Calculated properties

## NbCo2Al3 (P4/mmm)
SevenNet-0 (machine-learned potential) results
volume: 13 Å³ per atom

## FeCo₂Ni (I4̄m2)
SevenNet-0 (machine-learned potential) results
remark: without LO-TO splitting
top optical phonon: 231 cm⁻¹

## Ga₃PO₇ (R3m)
SevenNet-0 (machine-learned potential) results
volume: 11 Å³ per atom
measured: volume = 11.06 Å³/atom (293 K, diffraction)

## TaCo₃Si₅ (Imm2)
DFT (LDA) results
remark: doubtful: it includes the strain energy of another functional's geometry
energy of formation: -0.5 eV per atom